Calculated properties

Crystal & Symmetry & Case & measured & Functional & Remark & Result \\
\hline
MgCdCuO3 & P3m1, No. 156 & - & - & PW91 & doubtful: it includes the strain energy of another functional's geometry & formation energy from the elements -1.33 eV atom⁻¹ \\
LuScTe2 & R-3m, No. 166 & - & - & SevenNet-0 (machine-learned potential) & without LO-TO splitting & ω_max(Γ) 192 cm-1 \\
MgZnSn2O6 & R3 & - & - & SevenNet-l3i5 (machine-learned potential) & - & C44 41.83 GPa; polycrystalline Poisson's ratio ν (Hill average) 0.323; polycrystalline longitudinal elastic wave velocity vl 6.039 km s⁻¹; polycrystalline transverse sound velocity 3.085 km s⁻¹; Debye temperature from elastic constants 451.6 K \\
Li2CuTeS3I & Cm, No. 8 & - & - & PET-MAD-S 1.6 (machine-learned potential) & - & formation energy from the elements -0.70 eV atom⁻¹ \\
Ba2CuTeO6 & I4/mmm & - & - & LDA & - & magnetization M 0.08 μ_B/atom \\
CdHgAsCl & P3m1, No. 156 & - & - & MACE-MPA-0 (machine-learned potential) & without LO-TO splitting & ω_max(Γ) 195 cm-1 \\
SiC & P-6m2, No. 187 & +1.2% biaxial strain in the (0001) plane & unstrained SiC (cubic, F-43m): smallest direct gap 6.0 eV (300 K) & rev-vdW-DF2 & - & theoretical Eg^dir 1.708 eV \\
TiSi2O6 & C222 & -3% biaxial strain in the (001) plane, other dimensions held & - & r²SCAN0 & - & theoretical Eg^dir 7.307 eV \\
WCr2B3 & Amm2 & - & - & GGA-PBEsol & - & electronic density of states near the Fermi level (within about 0.4 eV) 0.635 states/eV per atom \\
Pd6GeSi2 & P-6, No. 174 & - & - & LAK & doubtful: it includes the strain energy of another functional's geometry & formation energy from the elements -0.52 eV atom⁻¹ \\
Ta2O5 & Pmmn & +2.4% biaxial strain in the (001) plane & unstrained Ta2O5 (Amm2): band gap 4.0 eV (powder, diffuse reflectance) & HSE06@PBE & - & theoretical Eg^dir 4.553 eV \\
PbSnTi2O6 & P4/mmm & - & - & GW (G0W0 from PBE) & - & theoretical band gap Eg 2.21 eV \\
NaAg2SbTe4 & I-42m, No. 121 & - & - & r²SCAN & - & theoretical band gap Eg 0.49 eV \\
TiO2-II & Pbcn & +0.5% uniaxial strain along [001] & unstrained TiO2 (rutile, P42/mnm): highest zone-centre phonon 826 cm⁻¹ (B2g, highest Raman-active mode) & GFN1-xTB (tight binding) & without LO-TO splitting & ω_max(Γ) 705 cm-1 \\
BNbO4 & I4_1/amd, No. 141 & - & a = 6.214, c = 5.476 Å (zircon type), density 5.27 g/cm³ (zircon type, X-ray density) & GGA-PBE & - & a 6.291 Å; cell parameter along the c axis 5.505 Å; ρ_calc 5.113 g cm⁻³; average nearest-neighbor distance 1.576 Å; d_min(B–first shell) 1.478 Å; maximum first-shell bond length around boron 1.478 Å \\
AuCu3-type YIn3 & Pm-3m, No. 221 & - & a = 4.594 Å (300 K, X-ray diffraction) & LDA & - & ρ_calc 7.811 g cm⁻³; average nearest-neighbor distance 3.194 Å; a 4.517 Å; avg. NN distance at the In site (12 neighbors) 3.194 Å \\
PtPdF8 & C2, No. 5 & +1% uniaxial strain along [100] & - & GGA-PBE & - & theoretical band gap Eg 0.66 eV \\
SrAgAs & P6_3/mmc, No. 194 & +1.2% uniaxial strain along [1-100] & unstrained SrAgAs (P63/mmc): volume 24.55 Å³/atom (diffraction) & LDA & - & average volume per atom 23.3 Å³/atom \\
Zn2As2O7 & C2/m, No. 12 & - & - & HSE06@PBE & - & theoretical Eg^dir 4.158 eV \\
MgZnO2 & Pmn2_1, No. 31 & -0.5% biaxial strain in the (001) plane & MgZnO2 (alloy, P63mc): band gap 4.5 eV (film) & HSE06@PBE & - & theoretical band gap Eg 3.53 eV \\
BaO2 & Pnma, No. 62 & - & BaO2 (I4/mmm): volume 16.52 Å³/atom (diffraction) & AM05 & - & average volume per atom 16.4 Å³/atom \\
WMo & Cmmm & -2% biaxial strain in the (100) plane & - & MACE-MPA-0 (machine-learned potential) & - & average volume per atom 15.5 Å³/atom \\
α-quartz SiO2 & P3_221, No. 154 & - & volume 12.56 Å³/atom (298 K, diffraction) & GGA-PBEsol & - & average volume per atom 12.8 Å³/atom \\
Mg4GeSiO8 & P3m1 & +1.6% uniaxial strain along [0001] & - & GGA-PBEsol & - & hole conductivity effective mass (directional harmonic mean) 3.810 m_e; strain-induced change in total energy 2.438 meV per atom; uniaxial normal stress (compression negative) 4.794 GPa \\
GeSi2O6 & C2 & - & - & r²SCAN & - & electron effective mass m* 0.53 m_e \\
GaTe & - & sheet, +1.2% biaxial strain in its plane & - & HSE06@PBE & - & conduction band minimum below the vacuum level 3.52 eV \\
CuPt-ordered InGaAs2 & - & +2.4% biaxial strain in the (0001) plane & Ga0.5In0.5As (alloy, F-43m): band gap 0.72 eV (polycrystal, 300 K, direct, n = 5e16 to 2.5e18 cm-3, photoconductivity) & GGA-PBE & doubtful: the gap is so narrow that the bands may be crossed or inverted & theoretical band gap Eg 0.08 eV \\
Ca4HfN4 & P-1, No. 2 & +1% biaxial strain in the (100) plane & - & PBE0@PBE & - & theoretical Eg^dir 3.025 eV \\
CaCl2 & Fm-3m, No. 225 & - & CaCl2 (Pnnm): band gap 10.5 eV (single crystal, XPS and quantum yield) & HSE06@PBE & - & theoretical Eg^dir 6.389 eV \\
Sn2S2SeTe & P3m1, No. 156 & - & - & vdW-DF-cx & doubtful: it includes the strain energy of another functional's geometry & formation energy from the elements -0.35 eV atom⁻¹ \\
GaAlSb2 & Cm, No. 8 & -1% biaxial strain in the (001) plane & - & AM05 & - & theoretical band gap Eg 0.00 eV \\
Tl2TeCl6 & Fm-3m, No. 225 & +1% uniaxial strain along [001] & - & LDA & doubtful & hole conductivity effective mass (directional harmonic mean) 4.211 m_e \\